compound	symmetry	method	remark	net spin moment [μB/atom]	expt.
Mn2Co	Imma	r²SCAN	-	1.65	-
YCo(BO3)2	P-31c	r2SCAN+U	-	0.00	-
La2TiO5	Cmc21	r²SCAN	-	0.00	-
La2Th2Pu	R-3m	r²SCAN	-	1.34	-
Mn2Sc2Se5	Cm	r2SCAN+rVV10	-	0.00	-
Ga2IrO5	P2/m	r²SCAN	the magnetic order is undecided	0.03	-
MnFeAl2	I-4m2	r²SCAN	-	1.33	MnFeAl2 (alloy, Pm-3m): saturation moment per atom 0.44 μB (2 K, SQUID)
Mn2FeSbO6	R3	r2SCAN+U	-	0.50	Mn2FeSbO6 (ilmenite-type, Fe/Sb disordered, R-3): saturation moment per atom 0.435 μB (ceramic, 10 K, SQUID magnetometry)
LiMnRh4Al6	P-3m1	r²SCAN	-	0.00	-
NbMoSn2	C2/m	r²SCAN	-	0.00	-
HfSnWSe6	P1	r2SCAN+rVV10	-	0.00	-
Li2Cd4BeSe6	I-4	HSEsol	-	0.00	-
Fe3O4	C2/m	r2SCAN+U	-	0.07	Fe3O4 (inverse spinel (magnetite), Fd-3m): saturation moment per atom 0.581 μB (0 K)
Y2Co2Se5	Cm	r2SCAN+rVV10	-	0.00	-
Ti6Cr6SnGe5	P-6	r²SCAN	-	0.59	-
InAlTe2	R3m	r2SCAN+rVV10	-	0.00	-
YFeScCrN4	P21/m	r²SCAN	-	0.00	-
CaCuMgVSe4	R3m	r²SCAN	the magnetic order is undecided	0.27	-
HfNbFe4Sn2	P4/mmm	r²SCAN	-	0.00	-
PtTcO4	I41md	r²SCAN	-	0.00	-
FeBe2	Fd-3m	r²SCAN	-	0.73	FeBe2 (P63/mmc): net moment 0.647 μB/atom (at 5 K, by magnetisation measurements)
Cr2SnBi	P-6m2	r2SCAN+rVV10	-	0.00	-
MgCo4Ni8Zn3	Pm-3m	r²SCAN	the magnetic order is undecided	0.00	-
delafossite CuGaO2	R-3m	r2SCAN+rVV10	-	0.00	-